Crystal	Space group	System	Method	Volume [Å³ per atom]	observed
SrCaTiZrO6	F-43m, no. 216	-	MACE-MPA-0 (machine-learned potential)	13.2	-
Hg2Zn2S3Se	P3m1, no. 156	under biaxial strain of -1.2% in the (11-20) plane	PET-OMat-S (machine-learned potential)	24.0	-
Fe3Co5	Pmm2	+1.6% biaxial strain in the (010) plane	PET-OMat-S (machine-learned potential)	10.7	-
Ga6AsN5	P31m, no. 157	under biaxial strain of +2.4% in the (0001) plane	MACE-MPA-0+D3(BJ) (machine-learned potential)	13.4	-
sodium bismuthate(V) (NaBiO3)	R3c, no. 161	-	DFT (LDA)	13.2	NaBiO3 (R-3): volume = 14.30 Å³/atom (diffraction)
fcc metallic lithium	-	under biaxial strain of +3% in the (111) plane	MEAM (force field)	22.2	unstrained Li (Fm-3m): volume = 21.35 Å³/atom (diffraction)
metallic rhodium (Rh)	Fm-3m, no. 225	at a pressure of 15 GPa	MEAM (force field)	13.1	Rh (Fm-3m) at ambient pressure: volume = 13.75 Å³/atom (diffraction)
Ta3NbC4	Pmm2, no. 25	[001] axis strained uniaxially by +1%	DFT-PBE	11.7	-